First-principles data

revPBE+D3 run on rubidium hexafluorozirconate (Rb2ZrF6) (space group #164) (remark: without LO-TO splitting) finished: highest zone-center phonon frequency = 552 cm⁻¹
GGA-PBEsol run on monoclinic Ga2S3 (space group Cc) (remark: without LO-TO splitting) finished: highest zone-center phonon frequency = 393 cm⁻¹ [experiment: highest zone-centre phonon 411 cm⁻¹ (powder, infrared spectroscopy)]
PBE+D3 run on β-silver molybdate (remark: D3 may have made this false; without LO-TO splitting) finished: highest zone-center phonon frequency = 839 cm⁻¹ [experiment: highest zone-centre phonon 873 cm⁻¹ (powder, micro-Raman)]
r2SCAN+rVV10 run on zirconium silicon sulfide (ZrSiS) (space group #129) (remark: without LO-TO splitting) finished: highest zone-center phonon frequency = 348 cm⁻¹ [experiment: highest zone-centre phonon 347 cm⁻¹ (tetragonal PbFCl-type, single crystal, 300 K, Raman spectroscopy)]
revPBE run on α-Sn (space group Fd-3m) (remark: without LO-TO splitting) finished: highest zone-center phonon frequency = 168 cm⁻¹ [experiment: Sn (alpha-Sn, diamond structure, Fd-3m): highest zone-centre phonon 197 cm⁻¹ (film, Raman spectroscopy)]
optB88-vdW run on calcium hydroxide (Ca(OH)2) (space group #164) (remark: without LO-TO splitting) finished: highest zone-center phonon frequency = 3637 cm⁻¹ [experiment: highest zone-centre phonon 3620 cm⁻¹ (Raman spectroscopy)]
HSE06 run on NaCl-type tin telluride (remark: negative for an imaginary frequency, so the structure is unstable in this method; without LO-TO splitting) finished: highest zone-center phonon frequency = -49 cm⁻¹ [experiment: zone-centre TO phonon 3.2 meV (rock salt, 4 K)]
MS2 run on rock-salt sodium fluoride (remark: without LO-TO splitting) finished: highest zone-center phonon frequency = 250 cm⁻¹ [experiment: highest zone-centre phonon 250.5 cm⁻¹]
vdW-DF2 run on orthorhombic aluminum tungstate (remark: without LO-TO splitting) finished: highest zone-center phonon frequency = 997 cm⁻¹
r2SCAN0 run on NaCl-type ytterbium monosulfide (remark: without LO-TO splitting) finished: highest zone-center phonon frequency = 193 cm⁻¹ [experiment: zone-centre TO phonon 195 cm⁻¹ (300 K)]
MS2 run on β-manganese sulfide (space group #216) (remark: without LO-TO splitting) finished: highest zone-center phonon frequency = 294 cm⁻¹ [experiment: MnS (rock salt, Fm-3m): highest zone-centre phonon 185 cm⁻¹ (infrared reflectance)]
HSEsol run on zinc cobaltite (ZnCo2O4) (space group #227) (remark: without LO-TO splitting) finished: highest zone-center phonon frequency = 767 cm⁻¹ [experiment: ZnCo2O4 (spinel, Fd-3m): highest zone-centre phonon 686.31 cm⁻¹ (A1g, Raman-active modes only, cation-disordered electrodeposited film)]